DFT results

With GGA-PBE, we obtain for IrCu (P-6m2) (remark: without LO-TO splitting) a highest phonon wavenumber at q = 0 (without LO–TO splitting) of 234 1/cm. Calculations on NbCo3 (Pm-3m) (on the lattice of NbRu3) with GGA-PBE yield a net magnetic moment μ of 0.45 μB/atom. In experiments on unstrained NbCo3 (C15, Fd-3m), the saturation moment per atom is 0.128 μB. With GGA-PBEsol, we obtain for InAlO3 (Pm-3m) (at 6 GPa) an a of 3.642 Å, a ρ_calc of 6.522 g/cc, a mean nearest-neighbour (NN) spacing of 1.972 Å, a smallest first-neighbour distance of oxygen of 1.821 Å, a largest O–ligand distance in the first coordination shell of 1.821 Å and a volume strain ε_V of -2.828 %. With GGA-PBEsol, we obtain for TaNbN (P4/nmm) (remark: without LO-TO splitting) a highest phonon wavenumber at q = 0 (without LO–TO splitting) of 586 1/cm. Calculations on HfTiN2 (P4/mmm) (+0.8% uniaxial strain along [110]) with GGA-PBE yield a calculated VBM–CBM gap of 0.00 eV. Calculations on wurtzite SiC (-0.75% biaxial strain in the (0001) plane) with GFN1-xTB (tight binding) (remark: without LO-TO splitting) yield a highest phonon wavenumber at q = 0 (without LO–TO splitting) of 717 1/cm. Experiment gives unstrained SiC (3C (zinc blende), F-43m) a highest zone-centre phonon of 797.5 cm⁻¹ (292 K, FTIR reflectance). Calculations on AlN with GGA-PBE yield a θ_D from the mean sound velocity of 924.9 K. As measured, it has a Debye temperature of 950 K. Calculations on PtPbSeTe (P4/mmm) with r2SCAN meta-GGA yield a density of states N(E) averaged over approximately E_F ± 0.2 eV of 0.416 states/eV per atom and an avg. Fermi velocity v_F of 9.559 10⁵ m/s. With DFT-LDA, we obtain for Ru3Ga (P63/mmc) a largest atomic spin magnetic moment of 0.000 Bohr magnetons. Calculations on MoSeTe (P-6m2) (+1% biaxial strain in the (0001) plane) with PBE+D3(BJ) yield a harmonic mean of the directional hole effective masses of 0.988 m_0, an E(ε) − E(0) of 2.299 meV/atom and an average in-plane stress (tensile positive) of 1.828 GPa. Calculations on GeBi2Sb2S7 (P3m1) with GGA-PBEsol (remark: doubtful: it includes the strain energy of another functional's geometry) yield a formation energy from the elements of -0.36 eV per atom. Calculations on Na5AgTe3 (P-62m) with GGA-PBEsol yield an electron band mass of 0.17 m_0. Calculations on a 2D sheet of CaHCl with r²SCAN+D3(BJ)-ATM+SOC yield a valence band maximum below the vacuum level of 6.70 eV. Calculations on GeSi2N4 (Pm) (at 5 GPa) with GGA-PBE yield a calculated VBM–CBM gap of 3.82 eV. Calculations on Sr2NbSnO6 (P4/mmm) (at 12 GPa) with GGA-PBEsol yield an a of 5.616 Å, a c-axis length of 3.957 Å, a ρ_calc of 6.423 g/cc and a mean nearest-neighbour (NN) spacing of 2.145 Å. Calculations on TiNb3Co8 (P-4m2) with MACE-MPA-0 (machine-learned potential) yield an atomic volume of 12.7 Å^3/atom.